Computed values

Q: What does r2SCAN give for Ca2Gd2O5 (space group C2/m)?
A: The volume per atom is 14 Å3/atom.

Q: What does r2SCAN give for CaGePN₃ (space group #33)?
A: The volume per atom is 13 Å3/atom.

Q: What does r2SCAN give for InGeO (space group #11)?
A: The volume per atom is 20 Å3/atom.

Q: What does r2SCAN+rVV10 give for ScAg₃GaBi₃ (space group #25)?
A: The volume per atom is 23 Å3/atom.

Q: What does r2SCAN+rVV10 give for NiTe2 (space group Pa-3)?
A: The volume per atom is 21 Å3/atom.
In experiments on NiTe2 (P-3m1), the volume is 22.94 Å³/atom (diffraction).

Task: estimate the PBEsol result for La₁₂Co₆Sn (space group #204).
Answer: volume per atom 26 Å3/atom

Q: What does r2SCAN+rVV10 give for VPS3 (space group Pnnm)?
A: The volume per atom is 18 Å3/atom.

Q: What does r2SCAN give for VCrGe₂ (space group #4)?
A: The volume per atom is 14 Å3/atom.

Q: What does r2SCAN give for ScNb₃Mn₄Be₄ (space group #115)?
A: The volume per atom is 13 Å3/atom.

Q: What does r2SCAN+rVV10 give for La₃GaP₄ (space group #160)?
A: The volume per atom is 26 Å3/atom.

Q: What does r2SCAN give for Ag₂Zn₂SiO₅ (space group #2)?
A: The volume per atom is 14 Å3/atom.

Q: What does r2SCAN give for Sc₃In₃(NO₃)₂F₁₆ (space group #2)?
A: The volume per atom is 15 Å3/atom.

Task: estimate the r2SCAN+rVV10 result for MnCu₄C₂S₂ (space group #1).
Answer: volume per atom 14 Å3/atom

Q: What does r2SCAN give for HfTiN (space group #65)?
A: The volume per atom is 14 Å3/atom.

Task: estimate the r2SCAN result for Ca₂FeRh₄B₄ (space group #69).
Answer: volume per atom 13 Å3/atom

Task: estimate the r2SCAN+U result for titanite-type MnSi₂O₅.
Answer: volume per atom 10 Å3/atom

Task: estimate the r2SCAN+rVV10 result for NiSnSb₂S₆ (space group #2).
Answer: volume per atom 23 Å3/atom

Q: What does r2SCAN give for Er4MgCo (space group F-43m)?
A: The volume per atom is 25 Å3/atom.

Q: What does r2SCAN+rVV10 give for Y₂MnBBi (space group #123)?
A: The volume per atom is 22 Å3/atom.

Task: estimate the r2SCAN result for KClO₃ (space group #121).
Answer: volume per atom 18 Å3/atom
Measurements on KClO3 (P21/m) find a volume of 17.05 Å³/atom (diffraction).

Q: What does PBE0 give for Mn2FeWO6 (space group R3)?
A: The volume per atom is 11 Å3/atom.

Q: What does r2SCAN+rVV10 give for V₂O₅ (space group #11)?
A: The volume per atom is 13 Å3/atom.
As measured, V2O5 (Pmmn) has a volume of 12.80 Å³/atom (292 K, diffraction).

Q: What does r2SCAN+rVV10 give for ScPtGe₂As₅ (space group #129)?
A: The volume per atom is 20 Å3/atom.

Q: What does r2SCAN give for Bi₂O₃ (space group #31)?
A: The volume per atom is 20 Å3/atom.
Experimentally, Bi2O3 (P-421c) has a volume of 16.88 Å³/atom (diffraction).